Simulation summary

TaNbAsP (Imm2) by PET-OMat-S (machine-learned potential) → shear modulus (Hill average) 99.00 GPa, Young's modulus (Hill average) 251.3 GPa
tetragonal Cd2SeTe (P-4m2, No. 115) by Stillinger-Weber (force field) → shear modulus (Hill average) 24.34 GPa, Young's modulus (Hill average) 62.36 GPa, elastic constant C11 80.79 GPa, elastic constant C12 25.84 GPa, elastic constant C13 34.88 GPa, elastic constant C33 73.92 GPa
MoMnN (I-4m2) by MACE-MPA-0 (machine-learned potential) → shear modulus (Hill average) 95.50 GPa, Young's modulus (Hill average) 237.9 GPa, elastic constant C11 405.7 GPa, elastic constant C12 116.0 GPa, elastic constant C13 59.98 GPa, elastic constant C33 210.0 GPa
rhombohedral AlN2Sc (R-3m, No. 166) by GGA-PBEsol → shear modulus (Hill average) 167.1 GPa, Young's modulus (Hill average) 404.0 GPa, elastic constant C11 470.0 GPa, elastic constant C12 127.6 GPa, elastic constant C13 91.07 GPa
trigonal Al2LuO6Sc (P-3m1, No. 164) by PET-OMat-S (machine-learned potential) → shear modulus (Hill average) 95.54 GPa, Young's modulus (Hill average) 245.1 GPa, elastic constant C11 290.4 GPa, elastic constant C12 128.2 GPa, elastic constant C13 143.0 GPa, elastic constant C33 281.7 GPa
trigonal SeTeZn2 (P3m1, No. 156) by PET-OMat-S (machine-learned potential) → shear modulus (Hill average) 22.60 GPa, Young's modulus (Hill average) 58.37 GPa, elastic constant C11 79.10 GPa, elastic constant C12 35.69 GPa, elastic constant C13 23.75 GPa, elastic constant C33 94.64 GPa
NiAs-type MgTe by r²SCAN → shear modulus (Hill average) 24.22 GPa, Young's modulus (Hill average) 62.69 GPa, energy relative to the wurtzite structure 61.07 meV/atom
cubic FLi (Fm-3m, No. 225) by SCAN → shear modulus (Hill average) 61.21 GPa, Young's modulus (Hill average) 148.3 GPa, elastic constant C11 155.8 GPa, elastic constant C12 50.62 GPa, elastic constant C44 67.74 GPa; vs measured: shear modulus = 51.5 GPa (treated as isotropic solid), Young's modulus = 91 GPa, C11 = 113.7 GPa (single crystal), C12 = 42.6 GPa (single crystal, 293 K, ultrasonic), C44 = 62.8 GPa (single crystal, 300 K, adiabatic)
rhombohedral Al3N8V3 (R-3m, No. 166) by PET-MAD-S 1.6+D3(BJ) (machine-learned potential) → shear modulus (Hill average) 129.6 GPa, Young's modulus (Hill average) 326.5 GPa, elastic constant C11 401.4 GPa, elastic constant C12 125.1 GPa, elastic constant C13 143.0 GPa, elastic constant C33 415.4 GPa
ScTlSeTe (R3m) by MACE-MPA-0 (machine-learned potential) → shear modulus (Hill average) 20.28 GPa, Young's modulus (Hill average) 50.67 GPa, elastic constant C11 63.01 GPa, elastic constant C12 15.16 GPa, elastic constant C13 21.63 GPa, elastic constant C33 60.70 GPa
trigonal Al6IrPt3 (P3m1, No. 156) by PET-OMat-S (machine-learned potential) → shear modulus (Hill average) 72.68 GPa, Young's modulus (Hill average) 188.3 GPa, elastic constant C11 240.6 GPa, elastic constant C12 110.0 GPa, elastic constant C13 103.0 GPa, elastic constant C33 268.8 GPa
hexagonal GaInSe2 (P-6m2, No. 187) by PET-OMat-S+D3(BJ) (machine-learned potential) → shear modulus (Hill average) 16.19 GPa, Young's modulus (Hill average) 41.10 GPa, elastic constant C11 78.35 GPa, elastic constant C12 22.80 GPa, elastic constant C13 10.77 GPa, elastic constant C33 39.92 GPa
orthorhombic Ge7Pb (Pmm2, No. 25) by PET-MAD-S 1.6 (machine-learned potential) → shear modulus (Hill average) 32.13 GPa, Young's modulus (Hill average) 80.51 GPa
monoclinic As4Li7Ta (C2/c, No. 15) by PET-OMat-S+D3(BJ) (machine-learned potential) → shear modulus (Hill average) 27.92 GPa, Young's modulus (Hill average) 69.04 GPa, Poisson's ratio (Hill average) 0.236, longitudinal speed of sound in a polycrystal 4.388 km/s, transverse speed of sound in a polycrystal 2.578 km/s, elastic Debye temperature 328.1 K
trigonal MoN2W (P-3m1, No. 164) by MACE-MPA-0 (machine-learned potential) → shear modulus (Hill average) 221.3 GPa, Young's modulus (Hill average) 570.6 GPa, elastic constant C11 727.1 GPa, elastic constant C12 348.9 GPa, elastic constant C13 242.9 GPa, elastic constant C33 938.3 GPa
CdZnW2O8 (P2) by MACE-MPA-0 (machine-learned potential) → shear modulus (Hill average) 39.41 GPa, Young's modulus (Hill average) 106.3 GPa, Poisson's ratio (Hill average) 0.349, longitudinal speed of sound in a polycrystal 4.772 km/s, transverse speed of sound in a polycrystal 2.299 km/s, elastic Debye temperature 331.5 K
tetragonal CoCuNiPt (P4mm, No. 99) by PET-OMat-S (machine-learned potential) → shear modulus (Hill average) 84.70 GPa, Young's modulus (Hill average) 220.6 GPa, elastic constant C11 328.4 GPa, elastic constant C12 102.9 GPa, elastic constant C13 153.0 GPa, elastic constant C33 214.3 GPa
orthorhombic Al5Ru (Amm2, No. 38) by MACE-MPA-0 (machine-learned potential) → shear modulus (Hill average) 34.33 GPa, Young's modulus (Hill average) 93.49 GPa
tetragonal Br4Cl2Cs2Sn (I4/mmm, No. 139) by AM05 → shear modulus (Hill average) 4.50 GPa, Young's modulus (Hill average) 11.29 GPa, elastic constant C11 14.49 GPa, elastic constant C12 3.40 GPa, elastic constant C13 5.26 GPa
rhombohedral Hg5SeTe4 (R3m, No. 160) by PET-OMAD-S (machine-learned potential) → shear modulus (Hill average) 11.24 GPa, Young's modulus (Hill average) 30.96 GPa, elastic constant C11 62.49 GPa, elastic constant C12 34.99 GPa, elastic constant C13 29.29 GPa, elastic constant C33 66.50 GPa
cubic CsPbCl3 (Pm-3m) by PBE+D3(BJ) → shear modulus (Hill average) 10.48 GPa, Young's modulus (Hill average) 27.44 GPa, elastic constant C11 56.89 GPa, elastic constant C12 7.57 GPa, elastic constant C44 5.40 GPa; vs measured: shear modulus = 5.67 GPa (cubic perovskite, single crystal, 323 K, isotropic Hill average from single-crystal elastic constants, ultrasonic pulse), C44 = 5.04 GPa (by ultrasound)
orthorhombic Si2TiV (Cmmm, No. 65) by PET-OMAD-S (machine-learned potential) → shear modulus (Hill average) 58.59 GPa, Young's modulus (Hill average) 155.8 GPa, Poisson's ratio (Hill average) 0.329, longitudinal speed of sound in a polycrystal 6.923 km/s, transverse speed of sound in a polycrystal 3.492 km/s, elastic Debye temperature 490.9 K
vacancy-ordered double perovskite Cl6Rb2Sn by GGA-PBEsol → shear modulus (Hill average) 7.03 GPa, Young's modulus (Hill average) 17.88 GPa, elastic constant C11 19.97 GPa, elastic constant C12 9.63 GPa, elastic constant C44 8.64 GPa
Mg2Hg2Se3Te (Cm) by PET-MAD-S 1.6 (machine-learned potential) → shear modulus (Hill average) 14.80 GPa, Young's modulus (Hill average) 39.86 GPa, Poisson's ratio (Hill average) 0.347, longitudinal speed of sound in a polycrystal 3.320 km/s, transverse speed of sound in a polycrystal 1.609 km/s, elastic Debye temperature 174.1 K